{"compound": "2H-WSe2", "space_group": "P63/mmc", "system": "+2% uniaxial strain along [1-100], other dimensions held", "method": "GFN1-xTB (tight binding)", "orientationally averaged effective hole mass (harmonic average) [mₑ]": 0.729, "strain-induced change in total energy [meV atom⁻¹]": 4.089, "uniaxial stress σ (positive in tension) [GPa]": 3.359, "experiment": "WSe2 (1H monolayer, P63/mmc): hole mass = 0.4 m_e (monolayer, doped, scanning SET compressibility)"}
{"compound": "Hf3S4Se2", "system": "2D slab", "method": "LDA", "orientationally averaged effective hole mass (harmonic average) [mₑ]": 0.205}
{"compound": "Al2GaIn5N8", "space_group": "Cm", "method": "PBEsol", "orientationally averaged effective hole mass (harmonic average) [mₑ]": 0.266}
{"compound": "ZrHf3O8", "space_group": "Amm2", "system": "+1.6% uniaxial strain along [100]", "method": "PBE", "remark": "doubtful", "orientationally averaged effective hole mass (harmonic average) [mₑ]": 1.191}
{"compound": "Na2Sn2O3", "space_group": "R-3m", "method": "LDA", "orientationally averaged effective hole mass (harmonic average) [mₑ]": 0.182}
{"compound": "Cs3Cl2Br", "space_group": "Immm", "system": "-3.6% uniaxial strain along [100], other dimensions held", "method": "r2SCAN", "remark": "doubtful", "orientationally averaged effective hole mass (harmonic average) [mₑ]": 1.634}
{"compound": "Al3AsSb2", "space_group": "Imm2", "method": "r2SCAN", "orientationally averaged effective hole mass (harmonic average) [mₑ]": 0.210}
{"compound": "Ge3Hf3N8", "space_group": "P-6", "method": "PBE", "orientationally averaged effective hole mass (harmonic average) [mₑ]": 1.345, "VRH shear modulus G [GPa]": 38.45, "Young's modulus E in the Hill approximation [GPa]": 105.6, "elastic tensor component C11 [GPa]": 186.8, "elastic tensor component C12 [GPa]": 131.8}
{"compound": "cubic TiSrO3", "system": "at 4 GPa", "method": "PBEsol", "remark": "doubtful", "orientationally averaged effective hole mass (harmonic average) [mₑ]": 1.097}
{"compound": "4H-GaSe", "system": "+0.5% uniaxial strain along [11-20]", "method": "rev-vdW-DF2", "orientationally averaged effective hole mass (harmonic average) [mₑ]": 0.184, "strain-induced change in total energy [meV atom⁻¹]": 0.131, "uniaxial stress σ (positive in tension) [GPa]": 0.414, "experiment": "GaSe (P63mc): hole mass = 1.17 m_e (film, 3 layers, in the basal plane, room-temperature ARPES)"}
{"compound": "V4BaCs2O12", "space_group": "P4/mmm", "method": "r2SCAN", "orientationally averaged effective hole mass (harmonic average) [mₑ]": 2.932}
{"compound": "YLaAl2O6", "space_group": "R3", "system": "on the lattice of YLuAl2O6", "method": "r2SCAN", "orientationally averaged effective hole mass (harmonic average) [mₑ]": 1.908}